Simulation summary

formula	symmetry	case	experimental value	functional	remark	result
BaTiO3	Amm2	+2.4% biaxial strain in the (100) plane, other dimensions held	unstrained BaTiO3 (Amm2): highest zone-centre phonon = 532 cm⁻¹ (Raman scattering)	revPBE	without LO-TO splitting	highest phonon wavenumber at q = 0 (without LO–TO splitting) 605 cm-1
gallium arsenide	R-3m	-	GaAs (sphalerite, F-43m): band gap = 1.43 eV (at Γ)	WC	doubtful: the gap is so narrow that the bands may be crossed or inverted	calculated smallest direct gap 0.354 eV
Mg2Hg2Se3Te	Pm	on the lattice of Cd2Hg2Se3Te	-	GGA-PBEsol	doubtful: the gap is so narrow that the bands may be crossed or inverted	calculated VBM–CBM gap 0.08 eV
Na$_{2}$Sn$_{2}$O$_{3}$ (sodium tin oxide)	R-3m	-	-	GGA-PBE	-	directional harmonic mean hole mass ⟨1/m$_{h}$*⟩⁻¹ 0.241 m0; G$_{H}$ 22.32 GPa; VRH Young's modulus 55.58 GPa; second-order elastic constant C$_{11}$ 83.31 GPa; second-order elastic constant C$_{12}$ 26.05 GPa
ordered W$_{0.5}$Mo$_{0.5}$Se$_{2}$	P2$_{1}$/m	-	-	PBE+D3(BJ)	-	atomic volume 20.2 A^3/atom
Nb$_{3}$ZrO$_{8}$ (niobium zirconium oxide)	I-42m	biaxial ε$_{∥}$ = +0.75%, (110) plane	-	GGA-PBEsol	doubtful: the cells may differ in a second way, such as a distortion that only some of them made, so their differences needn't come from the stated change	atomic volume 10.5 A^3/atom
ordered Hf$_{0.25}$Zr$_{0.75}$S$_{2}$	P-43m	-	-	DFT-LDA	doubtful: it includes the strain energy of another functional's geometry	E$_{form}$ -1.50 eV per atom
NaCl-type cesium iodide	-	biaxial ε$_{∥}$ = +2%, (111) plane	unstrained CsI (Pm-3m): volume = 47.62 Å³/atom (diffraction)	PET-MAD-S 1.6+D3(BJ) (machine-learned potential)	-	atomic volume 57.4 A^3/atom
Al4PAs2Sb	Pm	-	-	GGA-PBEsol	doubtful	conduction-band effective mass 0.28 m0
1T-HfS2	P-3m1	-1% biaxial strain in the (0001) plane	-	DFT-LDA	-	lowest optical-branch frequency at the BZ center (negative for an imaginary mode) 155.8 cm-1
zinc-blende tin carbide	-	-	-	r2SCAN meta-GGA	doubtful: it includes the strain energy of another functional's geometry	energy relative to the Imm2 phase -347.9 meV atom⁻¹
BSbO$_{4}$	I4$_{1}$/amd	-	-	GGA-PBEsol	-	atomic volume 9.1 A^3/atom